DFT results

Q: What does OFR2 give for the neutral carbon interstitial in Zr₄N₃ in I4/mmm, tetragonal (supercell of 35 atoms, under nitrogen-rich conditions) (remark: doubtful: it includes the strain energy of another functional's geometry)?
A: The E_form is -2.7 eV.

Q: What does LDA give for the (11-20) surface of Cs2PtF6 in P-3m1 (9.3 Å film)?
A: The γ_surf is 0.5 J/m².

In the lab, CaPtAl (Pnma) shows a volume of 19.82 Å³/atom (293 K, diffraction).
Task: estimate the PBEsol result for CaPtAl in P-62m.
Answer: cell volume per atom 19 A^3/atom

Q: What does r²SCAN give for a (11-20) slab of ZnCaGe in P6₃/mmc, hexagonal (4.2 Å thick layer) (remark: doubtful: the gap is so narrow that the bands may be crossed or inverted)?
A: The calculated smallest valence-to-conduction band gap at the same k-point is 0.110 eV.

Task: estimate the r²SCAN result for a sheet of SnSeS.
Answer: ionization potential 6.5 eV

Q: What does HSE06 give for a (10-10)-oriented film of Ir₃Ti₄ (ca. 13 Å thick, outermost titanium exchanged for zirconium)?
A: The calculated band-gap energy is 0.0 eV.

Q: What does r²SCAN give for an antimony-for-platinum substitution (10-fold site) in Pt₂Ge in P31m, trigonal (1/18 substitution)?
A: The average distance from the dopant site to its 10 nearest neighbors is 2.959 Å and the relative change in mean atomic volume is 5.814 %.

Task: estimate the HISS result for a (1 0 0) slab of MgTiO₃ (magnesium metatitanate) in P-1, triclinic (20.1 Å thick layer).
Answer: ionization potential 7.2 eV

Task: estimate the r²SCAN result for a (11-20) slab of W₄NbTa in P-3m1, trigonal (4.5 Å thick layer).
Answer: workfunction 4.6 eV

Q: What does PBEsol give for a carbon-for-nitrogen substitution in InIrCa₂N in P4/mmm, tetragonal (1/6 substitution)?
A: The density of electronic states g(E) within roughly 0.4 eV on either side of the Fermi level is 0.422 states/eV per atom.

Task: estimate the EV93 result for Al₃AgY₄ in P4/mmm, tetragonal.
Answer: density of electronic states g(E) within roughly 0.2 eV on either side of the Fermi level 0.590 states/eV per atom

Q: What does SOGGA11 give for Sc substituting for Ge in GeS2 in P42/nmc (1 in 8) (remark: doubtful: the moment doesn't fit the electron count, so bands are partly filled on this k-mesh)?
A: The total magnetization of the cell is 0.554 Bohr magnetons and the maximum atom-resolved spin moment is 0.068 Bohr magnetons.